DFT results

Rb3Cd2Cl7 (I4/mmm); SevenNet-0 (machine-learned potential); shear modulus (Hill average) 7.21 GPa; Young's modulus (Hill average) 19.49 GPa; elastic constant C11 38.45 GPa; elastic constant C12 12.97 GPa; elastic constant C13 14.84 GPa; elastic constant C33 35.25 GPa
Ti2VRh9 (P-3m1); r2SCAN; density of states within about 0.4 eV of the Fermi level 0.751 states/eV per atom; highest zone-centre vibration of the computed cell 267.9 cm⁻¹; energy of mixing from TiRh3 and VRh3 in the Pm-3m structure -6.723 meV/atom
tetragonal Lu2PdAg (P4/mmm, No. 123); r2SCAN; density of states within about 0.2 eV of the Fermi level 0.611 states/eV per atom; shear modulus (Hill average) 35.83 GPa; Young's modulus (Hill average) 95.19 GPa; elastic constant C11 143.6 GPa; elastic constant C12 66.40 GPa; elastic constant C13 73.07 GPa
tetragonal Ag2CuAsS4 (I-4, No. 82); PET-OMAD-S (machine-learned potential); shear modulus (Hill average) 16.38 GPa; Young's modulus (Hill average) 45.51 GPa; elastic constant C11 87.19 GPa; elastic constant C12 65.15 GPa; elastic constant C13 61.77 GPa; elastic constant C33 72.87 GPa
AuAsO2 (P21/m), +1.6% biaxial strain in the (001) plane, other dimensions held; DD-RSH-CAM; theoretical smallest direct gap 3.371 eV
orthorhombic Cs2Ag2TiS4 (C222, No. 21); r²SCAN+rVV10; theoretical band gap 1.81 eV [measured: Cs2Ag2TiS4 (P42/mcm): optical gap = 2.44 eV (at an unstated temperature, from optical measurements)]
IrCuZnGa (I-4m2); r2SCAN; lowest optical phonon at the zone centre (negative if imaginary) 88.04 cm⁻¹
tetragonal NbCo (P4/mmm, No. 123); PBEsol; volume 13.6 Å³ per atom
monoclinic Mo3WO12 (Cm, No. 8); PBEsol (remark: doubtful); hole mass (harmonic mean over directions) 1.804 m_e
tetragonal YInV2O8 (I-4, No. 82); PBEsol; elastic constant C13 111.3 GPa; elastic constant C33 203.1 GPa; elastic constant C44 41.26 GPa; Poisson's ratio (Hill average) 0.358; longitudinal speed of sound in a polycrystal 6.456 km/s; transverse speed of sound in a polycrystal 3.032 km/s
orthorhombic SrRhO3 (Imma, No. 74); HSE06; density of states within about 0.2 eV of the Fermi level 0.173 states/eV per atom; spin polarisation near the Fermi level -100 %; largest spin moment on one atom 0.555 μB
Ag3Te2 (P-3m1); PBEsol (remark: without LO-TO splitting); highest zone-center phonon frequency 130 cm⁻¹
RuGa2Al6 (P-62m); HSE06 (remark: without LO-TO splitting); highest zone-center phonon frequency 337 cm⁻¹
orthorhombic PdNi2AgSn2 (Cmmm, No. 65); r2SCAN; density 8.835 g/cm³; mean distance to the nearest neighbour 2.624 Å; lattice constant a 5.480 Å; lattice constant b 9.290 Å; lattice constant c 4.202 Å; mean distance from the Sn site to its 8 nearest neighbours 2.725 Å
rhombohedral Ba2LaNbO6 (R-3, No. 148); HSE06; volume 16.1 Å³ per atom [measured: Ba2LaNbO6 (C2/m): volume = 16.10 Å³/atom (diffraction)]
calcium titanate-type magnesium aluminum oxide; TASK; theoretical band gap 7.74 eV